First-principles data

1. LaIn2Br5 (space group Pnma): HSE06 computed minimum direct energy gap 3.06 eV, computed Eg^SOC 2.98 eV
2. Hf2CoAs (012) surface (space group P2_1/m): r2SCAN surface formation energy 1.59 J/m²
3. chalcopyrite magnesium germanium arsenide (001) surface: r2SCAN surface formation energy 0.81 J/m²
4. YZrN2 (space group R-3m): the RPA on the bulk modulus (on r2SCAN's orbitals) B0 (RPA) 221.7 GPa
5. YCu4Al2 (space group I4/mmm): the RPA on the volume (on r2SCAN's orbitals) V0 (RPA) 14.95 A^3/atom
6. chalcopyrite ZnGeP2 (space group I-42d): r2SCAN average volume per atom 19.9 A^3/atom; vs experimental value: volume = 20.05 Å³/atom (diffraction)
7. D019 Fe3Ge (21-30) surface: r2SCAN E_vac − EF 4.35 eV
8. NaAg4F5 (space group I4/m), gap: HSE06, wavelength: 589, thickness: 500: r2SCAN+rVV10 computed Kane parameter Ep for the transition across the lowest direct bandgap 0.00 eV
9. YVO3 (space group Pnma): r2SCAN+U bulk modulus B 198 GPa
10. SrLaMgRuO6 (space group Pc), transition: Néel: HSE06 fit to orders, Monte Carlo Néel temperature from HSE06 energy mapping 20 K
11. MgCoGe (space group P4/nmm): PBEsol magnetic moment 0.00 μB/atom
12. Cu2BeGeSe4 (space group I-4): an optimally tuned hybrid with spin-orbit coupling computed bandgap 1.38 eV
13. MnGa2 (100) surface (space group P-1): r2SCAN surface formation energy 0.96 J/m²
14. CaB4O6F2 (space group P-1), (001) surface: r2SCAN+rVV10 surface formation energy 0.41 J/m²
15. ScNb2O6 (space group P2_1/c): r2SCAN heat of formation -3.12 eV/atom
16. Zn2Sn2SbP3 (space group C2): r2SCAN+rVV10 average volume per atom 24.3 A^3/atom